Simulation summary

orthorhombic CdCoF4 (Cmmm), spins alternating (010) planes by PBEsol+U (remark: doubtful: it includes the strain energy of another functional's geometry) → E − E(FM start) -1.40 meV per Co atom
trigonal RhCo4Ni (P3m1) by DFT-PBE → theoretical band-gap energy 0.0 eV
VMo3SeTe7, nanosheet by PBE+D3(BJ) → ΔHf -0.2 eV atom⁻¹
monoclinic GeSi3 (Cm), +1% uniaxial strain along [100] by DFT-PBEsol → lattice parameter a 20.38 angstrom, lattice constant b 3.883 angstrom, c-axis lattice parameter 6.733 angstrom, mass density 3.118 g cm⁻³, average nearest-neighbor distance ⟨dNN⟩ 2.370 angstrom, distance from silicon to the closest atom in its first coordination shell 2.353 angstrom
monoclinic Sr5V5Si6 (Cm) by DFT-PBE → electronic DOS in a window of about ±0.4 eV centered on the Fermi energy 0.552 states/eV per atom
rhombohedral Cr2Se3 (R-3) by DFT-PBEsol → lattice parameter a 6.136 angstrom, c-axis lattice parameter 16.92 angstrom, mass density 6.155 g cm⁻³, average nearest-neighbor distance ⟨dNN⟩ 2.484 angstrom [experiment: a = 6.25, c = 17.28 Å (diffraction); Cr2Se3 (M (monoclinic, I2/m), C2/m): density = 5.8 g/cm³]
trigonal Ta2WSi3C6 (P3m1) by PET-OMAD-S (machine-learned potential) (remark: without LO-TO splitting) → top zone-centre optical mode 811 cm-1
orthorhombic TiTaSiGe (Pmmn), -1.2% biaxial strain in the (100) plane by DFT-PBE → electronic DOS in a window of about ±0.2 eV centered on the Fermi energy 0.478 states/eV per atom, E_strained − E_unstrained 3.274 meV atom⁻¹, average of the two in-plane principal stresses (tension taken as positive) -2.592 GPa
LiCNS (P63mc) by DFT (r2SCAN) → volume per atom 20 Å^3/atom
rhombohedral InAlN2 (R3m) by PBE0 → theoretical band-gap energy 2.2 eV [experiment: Al0.5In0.5N (alloy, wurtzite, P63mc): optical gap = 2.56 eV (film, sputtered on sapphire, degenerate n-type 10^20-10^21 cm-3, Burstein-Moss shifted)]
V2MoO8, nanosheet, +0.5% uniaxial strain along a shortest lattice vector by DFT-PBEsol (remark: doubtful) → E_vac − E_VBM 8.2 eV
triclinic HfTa2Nb2C5 (P-1), P-1 order by DFT-PBE → theoretical band-gap energy 0.0 eV
ideal beta-cristobalite SiO2 by DFT-PBE → volume per atom 17 Å^3/atom [experiment: volume = 15.04 Å³/atom (diffraction)]
Ba2YNbO6 (Fm-3m) by MACE-MPA-0 (machine-learned potential) → volume per atom 16 Å^3/atom [experiment: volume = 14.99 Å³/atom (diffraction)]
MgLa6Al (P4/mmm) by r2SCAN+D3(BJ)-ATM → theoretical band-gap energy 0.0 eV
zinc-blende BP (F-43m) by DFT-PBE → volume per atom 12 Å^3/atom [experiment: volume = 11.77 Å³/atom (diffraction)]